DFT results

orthorhombic SnS in Pnma, no. 62
functional: DFT (PBE)
enthalpy of formation: -0.46 eV atom⁻¹
measured: formation enthalpy -100 kJ/mol (298 K)

In5As3Sb2 in Cm, no. 8
functional: DFT (PBE)
enthalpy of formation: -0.18 eV atom⁻¹

Pd3PtS4 (palladium platinum sulfide) in Fmmm, no. 69
functional: MACE-MPA-0 (machine-learned potential)
enthalpy of formation: -0.42 eV atom⁻¹

K-Co-In compound KCo2In9 in P6/mmm, no. 191
functional: DFT (PBE)
enthalpy of formation: -0.08 eV atom⁻¹

MoW2S3Se3 in Cm, no. 8, freestanding sheet, 1 layer
functional: MACE-MPA-0+D3(BJ) (machine-learned potential)
enthalpy of formation: -0.70 eV atom⁻¹

Ta6CN2 in P-31m
functional: LAK
remark: doubtful: it includes the strain energy of another functional's geometry
enthalpy of formation: -0.85 eV atom⁻¹

CaAgP (calcium silver phosphide) in P-62m, no. 189
functional: PBE+D3(BJ)
remark: doubtful: it includes the strain energy of another functional's geometry
enthalpy of formation: -0.84 eV atom⁻¹

Sn6SiGeO16 in Immm, no. 71
functional: DFT-LDA
enthalpy of formation: -1.98 eV atom⁻¹

W2MoSi6 (tungsten molybdenum silicide) in C222, no. 21
functional: DFT (PBEsol)
remark: doubtful: it includes the strain energy of another functional's geometry
enthalpy of formation: -0.44 eV atom⁻¹

Zr2SO3 in Pmn21, no. 31
functional: SevenNet-l3i5 (machine-learned potential)
enthalpy of formation: -2.65 eV atom⁻¹

Y8Cl7F, freestanding sheet
functional: DFT (PBEsol)
remark: doubtful: it includes the strain energy of another functional's geometry
enthalpy of formation: -1.63 eV atom⁻¹

scheelite-type WPbO4 in I41/a, no. 88
functional: r2SCAN meta-GGA
remark: doubtful: it includes the strain energy of another functional's geometry
enthalpy of formation: -2.09 eV atom⁻¹
measured: formation enthalpy -1122 kJ/mol, or -1.938 eV/atom (298 K)

Ga4AlSb5 (gallium aluminum antimonide) in R3m, no. 160
functional: DFT (PBE)
remark: doubtful: it includes the strain energy of another functional's geometry
enthalpy of formation: -0.15 eV atom⁻¹

B1 LaS
functional: rSCAN
remark: doubtful: it includes the strain energy of another functional's geometry
enthalpy of formation: -2.44 eV atom⁻¹
measured: formation enthalpy -472 kJ/mol (298 K, solution calorimetry)

MgCd2ZnTe4 (magnesium cadmium zinc telluride) in I-4, no. 82
functional: DFT-LDA
enthalpy of formation: -0.48 eV atom⁻¹

Pt-Cu-Al compound PtCuAl2 in P21, no. 4
functional: DFT (PBEsol)
enthalpy of formation: -0.63 eV atom⁻¹

SnTaSi8C10 in Pm, no. 6
functional: MACE-MPA-0 (machine-learned potential)
enthalpy of formation: -0.05 eV atom⁻¹

TiAlO3 (titanium aluminum oxide) in R3c, no. 161
functional: LAK
remark: doubtful: it includes the strain energy of another functional's geometry
enthalpy of formation: -3.14 eV atom⁻¹

NiIrSi2 (nickel iridium silicide) in Pmn21, no. 31
functional: MACE-MPA-0 (machine-learned potential)
enthalpy of formation: -0.62 eV atom⁻¹

TiAgTlCsF6 in F-43m, no. 216
functional: RPBE
remark: doubtful: it includes the strain energy of another functional's geometry
enthalpy of formation: -2.54 eV atom⁻¹

B2 AlIr
functional: DFT (PBEsol)
enthalpy of formation: -0.92 eV atom⁻¹
measured: formation enthalpy -185.5 kJ/mol (powder, direct synthesis calorimetry)

Hf3Zr2TiN6 in P2/m
functional: r2SCAN meta-GGA
remark: doubtful: it includes the strain energy of another functional's geometry
enthalpy of formation: -1.97 eV atom⁻¹

Bi3SbTe6 in Cm, no. 8, freestanding sheet, 1 layer
functional: r2SCAN meta-GGA
remark: doubtful: it includes the strain energy of another functional's geometry
enthalpy of formation: -0.21 eV atom⁻¹

chalcopyrite CuInSe2 in I-42d
functional: PBE+D3(BJ)
remark: doubtful: it includes the strain energy of another functional's geometry
enthalpy of formation: -0.33 eV atom⁻¹
measured: formation enthalpy -200 kJ/mol

RuNiSi4 (ruthenium nickel silicide) in P4/mmm, no. 123
functional: DFT (PBE)
enthalpy of formation: -0.35 eV atom⁻¹

Ca-Cu compound CaCu5 in P6/mmm, no. 191
functional: DFT (PBEsol)
enthalpy of formation: -0.10 eV atom⁻¹

Y2TaNbO8 in P2
functional: SCAN
remark: doubtful: it includes the strain energy of another functional's geometry
enthalpy of formation: -3.53 eV atom⁻¹

ZnGeCl6 in C2, no. 5
functional: MACE-MPA-0 (machine-learned potential)
remark: doubtful: it includes the strain energy of another functional's geometry
enthalpy of formation: -0.97 eV atom⁻¹

LiBiO3 (lithium bismuth oxide) in R-3, no. 148
functional: DFT (PBE)
enthalpy of formation: -1.18 eV atom⁻¹

C54 TiGe2 in Fddd, no. 70
functional: rev-vdW-DF2
enthalpy of formation: -0.39 eV atom⁻¹

BaSrTi2O6 (barium strontium titanium oxide) in Imm2, no. 44
functional: SCAN
remark: doubtful: it includes the strain energy of another functional's geometry
enthalpy of formation: -3.49 eV atom⁻¹

TaNbW2Se3S5 in Pm
functional: rev-vdW-DF2
remark: doubtful: it includes the strain energy of another functional's geometry
enthalpy of formation: -0.93 eV atom⁻¹